Simulation summary

* Fe5CoNi4 (C2/m), +6.75% shear strain between [010] and [001]: PET-OMat-S (machine-learned potential) energy relative to the unstrained structure 18.88 meV/atom, shearing stress 8.024 GPa
* monoclinic Sb₂SeTeZr₂ (#11), at a pressure of 3 GPa: GGA-PBEsol electronic DOS in a window of about ±0.4 eV centered on the Fermi energy 0.489 states/eV per atom
* B2 MoW: vdW-DF2 electronic DOS in a window of about ±0.4 eV centered on the Fermi energy 0.595 states/eV per atom, total energy with respect to the Cmmm-ordered phase -8.182 meV/atom
* C5Si (P3m1), +0.75% biaxial strain in the (0001) plane: GGA-PBEsol cell volume per atom 7.3 Å³ per atom
* HfW2CN2 (P3m1): DFT-LDA electronic DOS in a window of about ±0.2 eV centered on the Fermi energy 0.438 states/eV per atom
* HgTe (P3221), +1% biaxial strain in the (0001) plane: GGA-PBE (remark: without LO-TO splitting) highest-frequency Γ mode without LO–TO splitting 170 cm^-1 [observed: HgTe (zinc blende, F-43m): highest zone-centre phonon 116 cm⁻¹ (film, 1.5 K, resonant Raman scattering)]
* trigonal CrNiP₂ (#164): PET-OMat-S (machine-learned potential) elastic stiffness c44 145.6 GPa, ν_VRH 0.306, isotropic aggregate VP 6.672 km/s, S-wave velocity of the polycrystalline material 3.526 km/s, Debye temperature (elastic) 504.9 K
* cubic C₄HfTa₃ (#221): RPBE E_f -0.74 eV per atom
* rhombohedral BaO₆Ta₃ (#160): GGA-PBEsol density ρ 10.57 g cm⁻³, mean NN distance 2.113 Å, unit-cell parameter a 12.18 Å, c 2.848 Å, average distance from the Ta site to its 6 nearest neighbors 2.111 Å
* hexagonal As₂O₉Si₃ (#176): PBE+D3(BJ) electron effective mass 1.61 m_e
* tetragonal GeO₂ (#119): GGA-PBEsol E_f -1.60 eV per atom [observed: GeO2 (phase not stated): formation enthalpy -536.8 kJ/mol, or -1.855 eV/atom (298 K)]
* monoclinic NiPS₄ (#12): r2SCAN+rVV10 cell volume per atom 19.0 Å³ per atom